{"formula": "SrAg4PbO4", "sg": "#5", "case": "biaxial ε_∥ = -3%, (010) plane", "xc": "DFT-PBE", "cell parameter a [Å]": 8.659, "lattice parameter b [Å]": 9.445, "lattice parameter c [Å]": 6.219, "volumetric mass density [g cm⁻³]": 6.950, "mean distance to the closest neighbouring atom [Å]": 2.125, "smallest first-neighbour distance of silver [Å]": 2.062}
{"formula": "BaCo3Ir4O12", "sg": "Im-3", "xc": "PBE+U", "cell parameter a [Å]": 7.644}
{"formula": "GaAl2N3", "sg": "#21", "case": "P = 7.5 GPa", "xc": "DFT (r2SCAN)", "cell parameter a [Å]": 4.366, "lattice parameter b [Å]": 13.10, "lattice parameter c [Å]": 4.358, "volumetric mass density [g cm⁻³]": 4.417, "mean distance to the closest neighbouring atom [Å]": 1.878, "smallest first-neighbour distance of gallium [Å]": 1.929}
{"formula": "PbAlGeH", "sg": "#156", "case": "under uniaxial strain of -1.5% in the [0001] direction", "xc": "DFT-PBEsol", "cell parameter a [Å]": 4.239, "lattice parameter c [Å]": 4.670, "volumetric mass density [g cm⁻³]": 7.035, "mean distance to the closest neighbouring atom [Å]": 2.117, "smallest first-neighbour distance of hydrogen [Å]": 1.731, "largest H–ligand distance in the first coordination shell [Å]": 1.731}
{"formula": "Ca7Ni4Ge13", "sg": "#83", "xc": "DFT-PBE", "cell parameter a [Å]": 10.39, "lattice parameter c [Å]": 4.343}
{"formula": "MnFeCo6", "sg": "#123", "case": "P = 3 GPa", "xc": "DFT-PBEsol", "cell parameter a [Å]": 3.430, "lattice parameter c [Å]": 6.866, "volumetric mass density [g cm⁻³]": 9.545, "mean distance to the closest neighbouring atom [Å]": 2.412, "smallest first-neighbour distance of cobalt [Å]": 2.407, "largest Co–ligand distance in the first coordination shell [Å]": 2.446}
{"formula": "K4ZnP2", "sg": "#166", "case": "biaxial ε_∥ = +1%, (0001) plane", "xc": "DFT-PBEsol", "cell parameter a [Å]": 5.633, "lattice parameter c [Å]": 25.83, "volumetric mass density [g cm⁻³]": 1.991, "mean distance to the closest neighbouring atom [Å]": 2.814, "smallest first-neighbour distance of potassium [Å]": 3.196, "largest K–ligand distance in the first coordination shell [Å]": 3.912, "lab value": "unstrained K4ZnP2 (R-3m): a = 5.664 Å (single crystal, single-crystal X-ray diffraction)"}
{"formula": "WTaTe4", "case": "two-dimensional crystal", "xc": "DFT-PBE", "cell parameter a [Å]": 3.364, "lattice parameter b [Å]": 6.534, "mean distance to the closest neighbouring atom [Å]": 2.785, "distance between the outermost atomic planes [Å]": 4.300, "smallest first-neighbour distance of tantalum [Å]": 2.771, "largest Ta–ligand distance in the first coordination shell [Å]": 2.939}
{"formula": "ZnSiN2", "sg": "P21/c", "xc": "DFT-PBE", "cell parameter a [Å]": 5.373, "lattice parameter b [Å]": 6.272, "lattice parameter c [Å]": 5.311, "volumetric mass density [g cm⁻³]": 4.512, "mean distance to the closest neighbouring atom [Å]": 1.818, "conventional unit cell angle β [degrees]": 92.45}
{"formula": "CoNiCu", "sg": "#5", "xc": "DFT-PBEsol", "cell parameter a [Å]": 4.279, "lattice parameter b [Å]": 7.427, "lattice parameter c [Å]": 4.274, "volumetric mass density [g cm⁻³]": 9.380, "mean distance to the closest neighbouring atom [Å]": 2.440, "conventional unit cell angle β [degrees]": 109.2}
{"formula": "Al4GaP4Sb", "sg": "#8", "case": "biaxial ε_∥ = -4.5%, (001) plane", "xc": "DFT-PBE", "cell parameter a [Å]": 19.84, "lattice parameter b [Å]": 3.812, "lattice parameter c [Å]": 5.840, "volumetric mass density [g cm⁻³]": 3.300, "mean distance to the closest neighbouring atom [Å]": 2.371, "smallest first-neighbour distance of aluminum [Å]": 2.336}
{"formula": "Li3Te4TaO12", "sg": "#1", "case": "biaxial ε_∥ = -2.25%, (001) plane", "xc": "DFT-PBE", "cell parameter a [Å]": 5.546, "lattice parameter b [Å]": 6.426, "lattice parameter c [Å]": 8.103, "volumetric mass density [g cm⁻³]": 5.277, "mean distance to the closest neighbouring atom [Å]": 1.916, "smallest first-neighbour distance of lithium [Å]": 1.893}